In the lab, GaN (P63mc) shows a volume of 11.52 Å³/atom (diffraction). Calculations on zincblende gallium nitride with PET-MAD-S 1.6 (machine-learned potential) yield a volume per atom of 11.4 A^3/atom.
In the lab, In2Ge2O7 (C2/m) shows a volume of 12.73 Å³/atom (300 K, diffraction). With PBE, we obtain for monoclinic indium germanate a volume per atom of 13.5 A^3/atom.
Calculations on K4CuCrS4 (I222, orthorhombic) (+1% biaxial strain in the (001) plane) with PBEsol yield a volume per atom of 25.2 A^3/atom.
Calculations on Li2N3 (C2/m, monoclinic) with LDA yield a volume per atom of 8.5 A^3/atom.
With PBEsol, we obtain for Fe6PdNi (P4/mmm, tetragonal) (-3% biaxial strain in the (001) plane) a volume per atom of 11.7 A^3/atom.
Measurements on Mg2Sn (Fm-3m) find a volume of 25.73 Å³/atom (diffraction). With r²SCAN, we obtain for antifluorite magnesium stannide a volume per atom of 25.6 A^3/atom.
Calculations on TaMnZn (Ama2, orthorhombic) with PET-OMat-S (machine-learned potential) yield a volume per atom of 14.1 A^3/atom.
With r²SCAN, we obtain for Zr2AgCu3 (P3m1, trigonal) a volume per atom of 16.6 A^3/atom.
Experiment gives SnO2 (P42/mnm) a volume of 11.97 Å³/atom (diffraction). Calculations on rutile tin dioxide (P42/mnm, tetragonal) with LDA yield a volume per atom of 12.2 A^3/atom.
With PBEsol, we obtain for Ta4Nb2N3 (Cm, monoclinic) (-1% biaxial strain in the (001) plane) a volume per atom of 13.0 A^3/atom.
Calculations on ordered Sc0.5Al0.5N (R-3m, rhombohedral) (-1% biaxial strain in the (0001) plane) with PBE yield a volume per atom of 9.9 A^3/atom.
Calculations on indium monoselenide (R3m, rhombohedral) with PBE+D3(BJ) yield a volume per atom of 29.0 A^3/atom.